Simulation summary

According to r2SCAN, Ba(BrO3)2 (Fdd2) has a formation energy of -0.7 eV per atom. As measured, Ba(BrO3)2 (C2/c) has a formation enthalpy of -752.7 kJ/mol, or -0.8668 eV/atom (compiled standard thermochemical table).
At the r²SCAN+U level, BaLaMn2O6 (Fm-3m) shows a formation energy of -2.7 eV per atom.
At the PBE level, BeB4 (Pnnm) (no spin) shows a formation energy of 0.1 eV per atom. Experimentally, BeB4 (phase not stated) has a formation enthalpy of -20.8 kcal/mol (298 K).
At the r²SCAN+rVV10 level, Sr2CoNbO6 (Fm-3m) shows a formation energy of -2.8 eV per atom.
According to r2SCAN, PtRh2O4 (Pm) has a formation energy of -0.7 eV per atom.
According to r2SCAN, TaFeAs (Pnma) (nonmagnetic calculation) has a formation energy of -0.3 eV per atom.
At the r2SCAN level, Mn4FeIr (Amm2) shows a formation energy of -0.2 eV per atom.
At the PBE level, Ca4Ni3B4N4 (P-42m) shows a formation energy of -0.8 eV per atom.
According to r2SCAN, Li4CaO3 (R-3m) has a formation energy of -2.3 eV per atom.
At the r2SCAN level, Pa2O5 (R-3m) shows a formation energy of -3.7 eV per atom.
At the HSE06 level, CsAuO2 (Cmcm) shows a formation energy of -0.7 eV per atom.
At the r²SCAN+rVV10 level, CaNi(CN)2 (R3m) shows a formation energy of -0.2 eV per atom.
At the HSE06 level, BaZnF4 (I41/a) shows a formation energy of -3.3 eV per atom.
According to r2SCAN, CeNi4Tl (F-43m) has a formation energy of -0.2 eV per atom.
According to r2SCAN, K3Eu2TaO6 (C2/m) has a formation energy of -2.6 eV per atom.
According to r²SCANh, Ac2Mg3P4 (P3m1) has a formation energy of -1.2 eV per atom.
According to PBE, ZrNi3 (R-3m) has a formation energy of -0.5 eV per atom.
According to r2SCAN, HfNi3Be2 (Imma) has a formation energy of -0.5 eV per atom.
According to PBE, MgB4 (Pnma) has a formation energy of -0.1 eV per atom. Experimentally, MgB4 (Pnma) has a formation enthalpy of -73.67 kJ/mol, or -0.1527 eV/atom (calorimetry).
According to r2SCAN, YNi3ZnB (P6/mmm) has a formation energy of -0.5 eV per atom.
At the r2SCAN level, Li2Mg3SnTe2 (P3m1) shows a formation energy of -0.8 eV per atom.
According to r2SCAN, Pb2Bi2O4Te (I4/mmm) has a formation energy of -1.1 eV per atom.
At the r²SCAN+U level, AgCoF6 (P-1) shows a formation energy of -1.6 eV per atom.
At the r2SCAN level, Fe3Ni (P4/mbm) shows a formation energy of 0.0 eV per atom.